Simulation summary

r2SCAN+U ΔSCF, scaled to measurement predicts that CsBaH$_3$ in Pnma, orthorhombic has an estimated lowest 4f→5d absorption energy of Ce³⁺ of 2.44 eV.
r2SCAN meta-GGA gives Ti2AuGa5 in P4/mmm an enthalpy of formation of -0.39 eV per atom.
r2SCAN meta-GGA predicts that the (101) face of Y$_2$SnSb in Cmcm, orthorhombic has a WF of 3.84 eV.
r2SCAN, harmonic gives Cu$_2$ZnGeO$_4$ in I$\bar{4}$2d, tetragonal a lowest Γ-point optical phonon frequency (r2SCAN, negative if imaginary) of 32 cm-1, a maximum Γ-point phonon frequency ω$_{max}$ (r²SCAN, no non-analytic term correction) of 813 cm-1, a r2SCAN minimum phonon frequency ω$_{min}$ over cell-doubling modes (< 0 if imaginary) of 20 cm-1, a r²SCAN minimum phonon frequency (negative if imaginary, otherwise set to 0) of 0 cm-1, a highest phonon frequency calculated with r2SCAN of 831 cm-1 and an average phonon frequency (r2SCAN) of 342 cm-1.
DFT (PBEsol) predicts that the (100) face of RuSiAsP in Pmc2$_1$, orthorhombic has a surface energy γ of 1.42 J/m2.
r2SCAN meta-GGA predicts that the (001) face of Ta$_3$W$_3$Re$_2$C$_5$N$_3$ in Pmm2, orthorhombic has a surface energy γ of 2.25 J/m2.
r2SCAN+rVV10 predicts that LiMo$_3$Re$_3$Te$_8$ in P1, triclinic has an enthalpy of formation of -0.31 eV per atom.
r2SCAN+U+rVV10 predicts that CuTaO$_3$ in R$\bar{3}$, rhombohedral has a mean atomic volume of 11.5 Å3/atom.
r2SCAN+rVV10 predicts that ordered Ga$_{0.5}$Al$_{0.5}$Sb in I$\bar{4}$2d, tetragonal has a rigidity modulus of 33 GPa and a Young's modulus of 84 GPa.
HSE06 hybrid DFT predicts that Sr$_2$BiNiO$_6$ in P2$_1$/c, monoclinic has a computed band gap of 0.18 eV.
r2SCAN meta-GGA predicts that Tl$_2$Sc$_6$Sb$_3$Te$_6$ in R$\bar{3}$, rhombohedral has a mean atomic volume of 30.8 Å3/atom.
Experimentally, ZnIn2Te4 (I-4) has a band gap of 1.4 eV (roughly, a direct gap, at an unstated temperature, by optical absorption). HSE06 hybrid DFT predicts that ZnIn$_2$Te$_4$ in I$\bar{4}$, tetragonal has a computed band gap of 1.71 eV.
As measured, AgAlSe2 (I-42d) has a band gap of 2.55 eV and a band gap of 2.55 eV (chalcopyrite). HSE06 hybrid DFT predicts that chalcopyrite AgAlSe2 in I-42d has a computed minimum vertical gap between the valence and conduction bands of 2.31 eV and a computed fundamental gap including spin–orbit effects of 2.26 eV.
r2SCAN meta-GGA predicts that BaFe$_3$CuAs$_3$ in Pccm, orthorhombic has a mean atomic volume of 18.8 Å3/atom.
r2SCAN meta-GGA gives the (012) surface of LiRh2O4 in Pmn21 a surface energy γ of 1.34 J/m2.
r2SCAN meta-GGA predicts that the (10$\bar{1}$4) face of rocksaline MgMoN$_2$ has a surface energy γ of 2.88 J/m2.
G0W0 from r2SCAN predicts that Ga7P7H3Cl3 in Pmn21 has a computed G₀W₀ quasiparticle band gap of 2.95 eV.
G0W0 from r2SCAN gives Na$_3$Pr$_2$YO$_6$ in Fddd, orthorhombic (against: Si) (remark: 4f levels left out) a computed G₀W₀ quasiparticle band gap of 5.89 eV.
r2SCAN meta-GGA predicts that Ca$_2$PbO$_4$ in Fd$\bar{3}$m, cubic has an enthalpy of formation of -2.28 eV per atom.
r2SCAN0 predicts that Sr$_{15}$LaAcHf$_{15}$O$_{48}$ in P1, triclinic has a mean atomic volume of 13.8 Å3/atom.
HSE06+D3 predicts that Sr$_{17}$In$_2$Sn$_{17}$O$_{36}$ in Pm, monoclinic has a computed band gap of 0.56 eV.
r2SCAN meta-GGA predicts that V$_9$Hg$_2$B$_{16}$ in P$\bar{6}$m2, hexagonal has an elongation of the equilibrium crystal habit of 1, an equilibrium crystal shape (ECS) flatness of 6.33, a relative area of the most exposed facet family in the Wulff construction of 75 %, a weighted surface energy of the Wulff shape of 0.98 J/m2, a 5 nm particle formation energy of -0.558 eV per atom and an equilibrium crystal shape (ECS) sphericity Ψ of 0.56.
r2SCAN+rVV10 gives the (111) surface of SbC2N2F5 in Cmcm a surface energy γ of 0.12 J/m2.
HSE06 hybrid DFT predicts that TlLa$_{11}$Nb$_4$O$_{28}$ in P1, triclinic has a computed fundamental gap including spin–orbit effects of 4.40 eV, a calculated density of 6.45 g cm⁻³ and a formation energy with respect to competing phases of 6 meV/atom.
r2SCAN meta-GGA predicts that Ac$_2$BiO$_2$ in I4/mmm, tetragonal has a total magnetic moment per atom of 0.00 Bohr magnetons per atom.
r2SCAN+rVV10 predicts that BiScO$_4$ in P2/c, monoclinic has a calculated density of 7.04 g cm⁻³, a formation energy with respect to competing phases of 18 meV/atom and a cohesive energy E$_c$ of 5.23 eV per atom.
r2SCAN meta-GGA gives HfSn in P213 a total magnetic moment per atom of 0.00 Bohr magnetons per atom.
r2SCAN meta-GGA gives Na$_3$AuRu$_4$O$_{12}$ in R3, rhombohedral a mean atomic volume of 12.3 Å3/atom.
r2SCAN meta-GGA gives B$_2$O$_3$ in I$\bar{4}$3d, cubic a total magnetic moment per atom of 0.00 Bohr magnetons per atom.
band alignment (HSE06, as a correction to r2SCAN+rVV10) gives the (101) face of LiCuAl$_2$Se$_4$ in I$\bar{4}$, tetragonal (against: water) (remark: from the mean of two faces 0.5 eV apart; about 0.4 eV less on a face of like energy) an OER driving force of photogenerated holes at pH 7 from HSE06 of 0.95 eV.
r2SCAN+rVV10 predicts that the (012) face of Ta$_2$FeCoGeSb in I2$_1$2$_1$2$_1$, orthorhombic (spin polarization neglected) has a surface energy γ of 2.73 J/m2.
r2SCAN+U gives KCa$_6$O$_6$(O$_2$) in P4/nmm, tetragonal (remark: the magnetic order is undecided) a max. atomic moment of 0.32 μB, a magnetic polarization J of 0.06 T, an unsigned degree of spin polarisation at E$_F$ of 93 % and an energy of the lowest non-ferromagnetic order relative to the ferromagnetic state of 0.0 meV per magnetic atom.